Formula & Space group & System & Method & Result & experiment \\
\hline
B1 sodium iodide & - & at 2 GPa & LDA & electron effective mass 0.24 mₑ & - \\
hexagonal lithium peroxide & - & at 3 GPa & PBEsol & cell length a 3.088 angstrom; unit-cell edge length c 7.469 angstrom; density ρ 2.469 g/cm3; average nearest-neighbor distance 1.773 angstrom; min. Li–1NN distance 1.940 angstrom; longest Li bond length in the first coordination shell 2.097 angstrom & LiO (P63/mmc) at ambient pressure: density 2.31 g/cm³; LiO (P63/mmc) at ambient pressure: a = 3.183, c = 7.726 Å (diffraction) \\
rock-salt magnesium sulfide & Fm$\bar{3}$m, No. 225 & - & PBEsol & modulus of rigidity (Hill average) 55.23 GPa; Hill Young's modulus E$_{H}$ 134.4 GPa; elastic stiffness constant C$_{11}$ 154.5 GPa; elastic stiffness constant C$_{12}$ 41.57 GPa; elastic stiffness constant C$_{44}$ 54.41 GPa & - \\
silver aluminum sulfide (AgAlS$_{2}$) & P3m1, No. 156 & +0.75% uniaxial strain along [0001] & r2SCAN & calculated smallest valence-to-conduction band gap at the same k-point 2.296 eV & unstrained AgAlS2 (I-42d): band gap 3.13 eV (single crystal, room-temperature gap) \\
Nb$_{2}$AlC MAX phase & P6$_{3}$/mmc, No. 194 & +3.6% uniaxial strain along [0001], other dimensions held & PBE & near-Fermi-level density of states (DOS, window half-width ≈ 0.2 eV) 0.424 states/eV per atom; energy difference ΔE with respect to the unstrained lattice 15.99 meV/atom; longitudinal stress in uniaxial tension (+) or compression (−) 9.585 GPa & - \\
AlBN$_{2}$ & P3m1, No. 156 & +1.2% biaxial strain in the (10-10) plane & PBE & volume 8 Å³/atom & - \\
Y$_{3}$LuNi$_{4}$Sb$_{4}$ & P$\bar{4}$3m, No. 215 & - & PBEsol & volume 20 Å³/atom & - \\
ordered Na$_{0.25}$Li$_{0.75}$Br & Pm$\bar{3}$m, No. 221 & - & PW91 & electron effective mass 0.34 mₑ & - \\